We ran r²SCAN on LaTaO$_{4}$ in I4$_{1}$/a (+3.6% isotropic strain within the (001) plane) (remark: without LO-TO splitting) and found that its ω$_{max}$(Γ) is 810 1/cm. In experiments on unstrained LaTaO4 (P21/c), the highest zone-centre phonon is 832 cm⁻¹ (polycrystal, 97.5% dense, infrared reflectivity fit). We ran GGA-PBEsol on Li$_{2}$MgI$_{4}$ in Cmmm (remark: doubtful: two programs disagree under PBEsol; without LO-TO splitting) and found that its ω$_{max}$(Γ) is 298 1/cm.